DFT results

| compound | symmetry | theory | remark | energy of formation [eV per atom] | experiment |
|---|---|---|---|---|---|
| β-HfB2O5 | - | HSEsol | - | -3.0 | - |
| manganese phosphorus triselenide (MnPSe3) | R-3 | optB88-vdW | - | -0.3 | - |
| phenakite-type lithium molybdate | - | MS2 | - | -2.2 | formation enthalpy = -363.36 kcal/mol (298 K) |
| barium tetratitanate (BaTi4O9) | Pmmn | revPBE+D3 | - | -3.0 | - |
| rhombohedral cesium germanium iodide | - | HSE06, corrected for spin-orbit coupling | - | -0.9 | - |
| tetragonal barium peroxide | - | PBE0 | - | -1.9 | formation enthalpy = -629.7 kJ/mol (298 K) |
| yttrium nickel borocarbide (YNi2B2C) | I4/mmm | RPBE | - | -0.5 | - |
| SeCl4 | C2/c | PET-OMATPES (a learned potential that was trained on r2SCAN), at its own relaxed structure and not DFT's | - | -0.4 | formation enthalpy = -183.3 kJ/mol (298 K) |
| Cs2CdSn3Se8 (cesium cadmium tin selenide) | P212121 | B3LYP | it relaxed far from the starting structure | -0.8 | - |
| pyrite-type manganese diselenide | Pa-3 | vdW-DF2 | - | -0.3 | formation enthalpy = -180.5 kJ/mol, or -0.6236 eV/atom (single crystal, 298.15 K, recalculated from 630-760 K with estimated heat capacity, emf) |
| B2 TmCd | - | B3LYP | - | -0.4 | - |
| lithium trihydrogen selenite (Li(H2SeO3)(HSeO3)) | Pc | r2SCANh | - | -1.1 | formation enthalpy = -1371.7 kJ/mol (single crystal, 298.15 K, solution calorimetry) |
| CaMn2O4 (calcium manganese oxide) | Pbcm | optB88-vdW | - | -2.4 | - |
| topaz-OH (Al2SiO4(OH)2) | Pnma | PBE0 | - | -2.5 | - |
| intermetallic TmZn | Pm-3m | optB88-vdW | - | -0.4 | - |
| vulcanite CuTe | Pmmn | RPBE | it relaxed far from the starting structure | -0.1 | formation enthalpy = -23.19 kJ/mol (powder, 298 K, high-speed emf) |
| LiSrAl3N4 | P-1 | rVV10 | - | -1.3 | - |
| cadmium telluromolybdate (CdMoTeO6) | P-421m | MS2 | - | -1.5 | - |
| β-pyrochlore KOs2O6 | - | vdW-DF2 | - | -1.5 | - |
| Cr5B3 (chromium boride) | I4/mcm | AM05 | - | -0.5 | formation enthalpy = -248.9 kJ/mol (tetragonal, 298 K) |
| chalcopyrite copper aluminum diselenide | - | vdW-DF3-opt2 | - | -0.6 | - |
| α-bismuth oxide | P21/c | PBE0 | - | -1.1 | formation enthalpy = -574 kJ/mol, or -1.19 eV/atom (monoclinic, 298 K) |
| magnesium bromide (MgBr2) | P-3m1 | LAK | - | -1.7 | formation enthalpy = -524.3 kJ/mol, or -1.811 eV/atom (hexagonal, 298 K) |
| perovskite barium zirconium sulfide | - | PBE | - | -1.9 | - |